Computed values

According to DFT (r2SCAN), Nb<sub>5</sub>LiO<sub>8</sub> [P2<sub>1</sub>/c, #14] has a volume of 13.4 A^3/atom. At the DFT (r2SCAN) level, Al<sub>11</sub>FeSr [C2/m, #12] shows a volume of 17.2 A^3/atom. At the r2SCAN+rVV10 level, Ni<sub>5</sub>SiTe<sub>2</sub> [I4/mmm, #139] shows a volume of 15.6 A^3/atom. At the DFT (r2SCAN) level, NpTlK<sub>2</sub>O<sub>6</sub> [Fm-3m, #225] shows a volume of 15.3 A^3/atom. At the DFT (r2SCAN) level, Au<sub>3</sub>Li<sub>4</sub>F<sub>12</sub> [Im-3, #204] shows a volume of 12.0 A^3/atom. At the r2SCAN+rVV10 level, C<sub>19</sub>H<sub>18</sub>O [C2, #5] shows a volume of 8.8 A^3/atom. Experiment gives it a volume of 9.56 Å³/atom (296 K, diffraction). According to r2SCAN+rVV10, UY<sub>3</sub>Rb<sub>3</sub>S<sub>8</sub> [R-3m, #166] has a volume of 28.8 A^3/atom. At the r2SCAN+rVV10 level, Ac4B4Br5 [C2/m] shows a volume of 25.7 A^3/atom. At the DFT (r2SCAN) level, Al<sub>2</sub>Ca<sub>5</sub>Sb [I4/mcm, #140] shows a volume of 30.6 A^3/atom. At the r2SCAN+rVV10 level, RhK<sub>2</sub>CsCl<sub>6</sub> [Pmmn, #59] shows a volume of 33.0 A^3/atom. According to DFT (r2SCAN), Au<sub>2</sub>Pd<sub>6</sub>Si [Amm2, #38] has a volume of 15.4 A^3/atom. According to DFT (r2SCAN), Ga<sub>2</sub>CrTi<sub>6</sub> [P-62m, #189] has a volume of 16.5 A^3/atom. According to DFT (r2SCAN), PdAg2F [P-6m2] has a volume of 14.7 A^3/atom. According to DFT (r2SCAN), Ga<sub>2</sub>PtPd<sub>6</sub> [Fmmm, #69] has a volume of 14.8 A^3/atom. At the DFT (r2SCAN) level, MnRuSi2 [P4/mmm] shows a volume of 11.5 A^3/atom. At the DFT (r2SCAN) level, Ni<sub>2</sub>CeSrP<sub>2</sub> [P-3m1, #164] shows a volume of 18.8 A^3/atom. According to r2SCAN+rVV10, TiTl<sub>2</sub>S<sub>4</sub> [Pbca, #61] has a volume of 23.8 A^3/atom. According to DFT (r2SCAN), La<sub>2</sub>Ba<sub>2</sub>Si<sub>4</sub>O<sub>13</sub> [P-1, #2] has a volume of 14.1 A^3/atom. At the DFT (r2SCAN) level, ZnNi<sub>2</sub>Nb<sub>2</sub> [P4/mbm, #127] shows a volume of 14.4 A^3/atom. At the DFT (r2SCAN) level, IrRhCoFe [Pmmm, #47] shows a volume of 13.0 A^3/atom. According to DFT (r2SCAN), SnZrKF<sub>7</sub> [Pmna, #53] has a volume of 15.4 A^3/atom. Experiment gives it a volume of 15.50 Å³/atom (diffraction). According to DFT (r2SCAN), AuLi<sub>2</sub>K<sub>3</sub>F<sub>9</sub> [C2/m, #12] has a volume of 13.8 A^3/atom. According to r2SCAN+rVV10, AuPtTe<sub>3</sub> [P2<sub>1</sub>/m, #11] has a volume of 27.2 A^3/atom. At the r2SCAN+rVV10 level, ScAgTlBr<sub>6</sub> [C2, #5] shows a volume of 31.9 A^3/atom.